Calculated properties

crystal; space group; case; experimental value; theory; remark; result
SrP4; P21/c, No. 14; -; -; DFT (PBEsol); -; lowest zone-center optical phonon frequency (negative if imaginary) 31.35 cm⁻¹
AlPt4Ti; Cmmm, No. 65; using the TiCu4Al cell parameters; -; DFT (PBEsol); -; electronic DOS in a window of about ±0.2 eV centered on the Fermi energy 0.587 states/eV per atom
ordered Sn0.25Si0.375Ge0.375; Pm, No. 6; -; -; DFT (PBEsol); -; ΔHf 0.11 eV atom⁻¹
ZnGeTe2; R3m, No. 160; -; -; rev-vdW-DF2; -; V/N 29.0 Å^3/atom
thallium cobalt trichloride; P63/mmc, No. 194; biaxial ε∥ = -0.8%, (10-10) plane; -; TM; -; magnetization M 0.58 μB per atom
AlBAs2; P-4m2, No. 115; -; -; DFT (PBEsol); without LO-TO splitting; highest optical phonon frequency at Γ 604 cm⁻¹
Mg6PbO8; Fm-3m; -; -; r2SCAN meta-GGA; -; "density 4.997 g cm⁻³; avg. NN distance rNN 2.142 Å; cell length a 8.615 Å; mean Pb-site bond distance (CN = 6) 2.128 Å"
SrPdSi3; I4mm; -; -; HSE06 hybrid DFT; -; theoretical band gap 0.00 eV
HfMgN2; R-3m, No. 166; using the MgTiN2 cell parameters; -; B3PW91; -; theoretical band gap 2.14 eV
Pd4PtAg4; I4/mmm; -1% uniaxial strain along [001]; -; r2SCAN meta-GGA; -; "cell length a 8.582 Å; cell parameter along the c axis 3.874 Å; density 12.25 g cm⁻³; avg. NN distance rNN 2.788 Å; smallest first-neighbour distance of silver 2.788 Å; longest Ag–neighbour distance in the first coordination sphere 2.910 Å"
ordered Zn0.75Hg0.25Te; R3m, No. 160; -; -; r2SCAN meta-GGA; -; theoretical direct gap Eg,dir 0.796 eV
Zn2Co2Ge; P-3m1, No. 164; -1.6% [11-20] uniaxial strain; -; HSE06 hybrid DFT; without LO-TO splitting; highest optical phonon frequency at Γ 303 cm⁻¹
AlGaV2O8; Cm; -; -; EV93; -; "average ε∞ 5.101; static refractive index n(0) averaged over directions 2.259"
Zr3BN; R32, No. 155; using the Zr3CN cell parameters; -; MS-B86bl; -; electronic DOS in a window of about ±0.2 eV centered on the Fermi energy 0.512 states/eV per atom
sodium hexafluorotantalate; Fm-3m, No. 225; -; bulk modulus = 14.47 GPa (high-pressure powder diffraction); PET-MAD-S 1.6 (machine-learned potential); -; bulk modulus K 26 GPa
Co4La2SbAs3; Amm2, No. 38; -; -; r2SCAN+rVV10; -; "electronic DOS in a window of about ±0.4 eV centered on the Fermi energy 0.479 states/eV per atom; spin polarization near the Fermi level -6.80 %; max. atomic spin moment ms 1.031 Bohr magnetons; excess enthalpy over a mechanical mixture of I4/mmm LaCo2As2 and I4/mmm LaCo2Sb2 12.92 meV per atom"
PtMoZrHf; P4mm, No. 99; -; -; DFT (PBEsol); -; room-temperature resistivity 19.2 micro-ohm cm
chalcopyrite CGSe; -; (110)-plane biaxial strain: +2.25%, cell clamped out of plane; unstrained CuGaSe2 (chalcopyrite, I-42d): band gap = 1.67 eV (direct); DFT (PBEsol); doubtful: the gap is so narrow that the bands may be crossed or inverted; theoretical direct gap Eg,dir 0.043 eV
PtCa3O4; I4/mmm, No. 139; -; -; DFT-LDA; -; V/N 12.8 Å^3/atom
SnGdN; P4/nmm, No. 129; at p = 0.5 GPa; -; r2SCAN meta-GGA; -; V/N 22.2 Å^3/atom
LaSbAs; P-6m2; -; -; DFT (PBEsol); -; out-of-plane (c-axis) ρλ product 15.89 10⁻¹⁶ Ω m²
lithium fluoride; I4/mmm, No. 139; -; LiF (rock-salt, Fm-3m): density = 2.6 g/cm³; r2SCAN+rVV10; -; "density 2.142 g cm⁻³; avg. NN distance rNN 1.923 Å; cell length a 2.717 Å; Li-site bond distance averaged over the first neighbor shell 1.923 Å"
Cu2BeCl4; I-42m, No. 121; at p = 8 GPa; -; r2SCAN meta-GGA; without LO-TO splitting; highest optical phonon frequency at Γ 584 cm⁻¹
GeSiC; Imm2, No. 44; -1.5% [100] uniaxial strain; -; HSE12; -; V/N 13.9 Å^3/atom
Cu7Si; Fm-3m, No. 225; -0.5% [110] uniaxial strain; -; HSE06 hybrid DFT; without LO-TO splitting; highest optical phonon frequency at Γ 272 cm⁻¹
Hg6Se5S; C2; -; -; MACE-MPA-0+D3(BJ) (machine-learned potential); -; V/N 25.9 Å^3/atom
monoclinic Cu2SiS3; -; -; -; r2SCAN meta-GGA; -; V/N 17.4 Å^3/atom
ordered Sr0.75Ca0.25O; Cmmm, No. 65; -; -; r2SCAN meta-GGA; -; harmonic average of the effective mass of holes over crystal directions 0.906 mₑ
GaNaSiO4; I-4, No. 82; -; -; MS1; -; ΔHf -2.38 eV atom⁻¹
InZnZrHf; I4/mmm, No. 139; at p = 5 GPa; -; DFT (PBEsol); -; lowest zone-center optical phonon frequency (negative if imaginary) 79.36 cm⁻¹
Cd2Cu2KCsS4; Cmm2, No. 35; -; -; DFT (PBEsol); -; "average ε∞ 5.173; static refractive index n(0) averaged over directions 2.274"
ordered Cs0.2Rb0.8F; C2/m, No. 12; -; -; PET-MAD-S 1.6+D3(BJ) (machine-learned potential); -; V/N 22.8 Å^3/atom